Computed values

## Cd4SiS6 [Cc]
HSE06 results
calculated bandgap: 2.7 eV
experimental value: band gap = 2.75 eV (monoclinic)

## BaPbHf2O6 [P4/mmm]
GW (G₀W₀@PBE) results
calculated bandgap: 4.2 eV

## CrSSe [P2/m]
LDA (VWN) results
remark: doubtful
calculated bandgap: 0.0 eV

## CrTaO4 [Pmn21], spins alternating (001) planes
r2SCANh results
calculated bandgap: 2.0 eV
experimental value: CrTaO4 (alloy, P42/mnm): band gap = 2.82 eV (UV-vis diffuse reflectance)